DFT results

Ca2ICl3 in #8 was studied in LDA, where its mean atomic volume equals 29 Å³ per atom. Within Stillinger-Weber (force field), Zn2CdS3 in #119 is found to have a mean atomic volume of 21 Å³ per atom. AuAgIn3Sn in Pmm2 (at 4.5 GPa) was studied in HSE06, where its mean atomic volume equals 23 Å³ per atom. AcCsF4 in #123 was studied in PBEsol+SOC, where its incompressibility equals 51 GPa. Within PBEsol, ZnBe2MgS4 in #111 (remark: without LO-TO splitting) is found to have a highest-frequency Γ mode without LO–TO splitting of 559 cm⁻¹. Within PBEsol, SnNiPd2 in #123 (remark: doubtful) is found to have a basal-plane ρ_e-ph at 300 K of 55.98 μΩ·cm, an e-ph resistivity at 300 K (I ∥ c) of 47.04 μΩ·cm, a dimensionless electron–phonon coupling λ_el-ph of 0.153 and an electronic mean free path at T = 300 K of 14.61 nm. B4N3P in #8 was studied in r²SCAN-L, where its theoretical band-gap energy equals 1.1 eV. SnSi5N8 in #6 was studied in r2SCAN, where its a-axis length equals 7.718 Å, its unit-cell edge length b equals 2.985 Å, its c equals 7.854 Å, its ρ_calc equals 3.896 g cm⁻³, its ⟨d_NN⟩ equals 1.748 Å and its β (conventional cell) equals 119.0 degrees. Within r2SCAN, AuAg3La2Si4 in #21 (under 4.5 GPa pressure) is found to have an electronic density of states near the Fermi level (within about 0.2 eV) of 0.230 states/eV per atom. Within r2SCAN, YCdRbBr5Cl in #1 is found to have a mean atomic volume of 37 Å³ per atom. TaIrGe in F-43m (+2% biaxial strain in the (110) plane, other dimensions held) was studied in SCAN+rVV10, where its theoretical band-gap energy equals 1.1 eV. When unstrained TaIrGe (cubic half-Heusler (LiAlSi-type), F-43m) is measured, the band gap is 1.64 eV (ceramic, 300 K, UV-vis diffuse reflectance). Within LDA, Ta2O5 in Pmmn is found to have a theoretical band-gap energy of 2.2 eV. Measurements on Ta2O5 (phase not stated) find a band gap of 4.0 eV (n-type). Mg2Be2SeTe3 in #115 was studied in vdW-DF3-opt1 (remark: doubtful), where its hole conductivity effective mass (directional harmonic mean) equals 0.410 m₀. CoSc6O12 in #148 was studied in r2SCAN, where its a-axis length equals 9.079 Å, its c equals 8.702 Å, its ρ_calc equals 4.175 g cm⁻³ and its ⟨d_NN⟩ equals 1.956 Å. Within HSE12s, CoRu3 in C2/m is found to have an electronic density of states near the Fermi level (within about 0.2 eV) of 0.773 states/eV per atom and a mean Fermi velocity ⟨v_F⟩ of 5.349 10⁵ m/s. MgMnIn2F6 in #225 was studied in MACE-MPA-0 (machine-learned potential), where its mean atomic volume equals 15 Å³ per atom. Within HSE06, RaAlInTe4 in I222 (-2.4% uniaxial strain along [100]) is found to have a lowest zone-center optical phonon frequency (negative if imaginary) of 23.22 cm⁻¹. Within HSE12s, Cu3Ni2Ag in #191 is found to have a theoretical band-gap energy of 0.0 eV. Au2RbCsO4 in #38 was studied in PBEsol, where its heat of formation equals -0.8 eV per atom. Within LDA, Al2C in P-3m1 is found to have a heat of formation of 0.2 eV per atom. La3As2Se in #71 was studied in HSE06, where its incompressibility equals 72 GPa. TaV2WC4 in #160 was studied in HISS, where its theoretical band-gap energy equals 0.0 eV. Within HSE06, calcium metavanadate in #12 is found to have a theoretical band-gap energy of 4.5 eV. Within SOGGA, Al4Sb3As in #166 is found to have a lowest zone-center optical phonon frequency (negative if imaginary) of 63.51 cm⁻¹. Within r2SCAN, niobium indium carbide in #160 is found to have a mean atomic volume of 16 Å³ per atom. dinickel boride in #194 was studied in rMS-RPBEl, where its mean atomic volume equals 9 Å³ per atom. When Ni2B (I4/mcm) is measured, the volume is 8.82 Å³/atom (diffraction). SrBa2As2 in #164 ((0001) in-plane biaxial strain of +1.5%, no out-of-plane cell relaxation) was studied in LDA, where its lowest zone-center optical phonon frequency (negative if imaginary) equals 71.14 cm⁻¹. Hg3CdS4 in #215 was studied in r2SCAN, where its highest zone-center phonon frequency of the computed cell equals 279.5 cm⁻¹ and its excess enthalpy over a mechanical mixture of F-43m CdS and F-43m HgS equals 2.943 meV per atom. Within PBEsol, Sr2BeAs2 in Cmc21 (on the lattice of Sr2BeP2) is found to have a theoretical band-gap energy of 0.0 eV. Within HSE12s, CoPt3 in Pm-3m (+3.6% shear strain between [110] and [001]) is found to have an electronic density of states near the Fermi level (within about 0.2 eV) of 0.549 states/eV per atom, a spin polarisation in the vicinity of the Fermi level of -9.30 %, a maximum site-projected spin moment of 2.652 Bohr magnetons, an energy relative to the unstrained structure of 7.170 meV per atom and a shear stress of 4.271 GPa. Experiment gives unstrained CoPt3 (Cu3Au type, Pm-3m) an ordered moment of 1.64 μB (for Co, atomically ordered). NiCu5Pt2 in #139 ((100)-plane biaxial strain: +1%) was studied in PET-OMAD-S (machine-learned potential), where its energy relative to the unstrained structure equals 2.316 meV per atom and its average in-plane normal stress (+ tensile, − compressive) equals 3.024 GPa. InPd6Sb in #187 was studied in OFR2 (remark: doubtful: it includes the strain energy of another functional's geometry), where its heat of formation equals -0.4 eV per atom.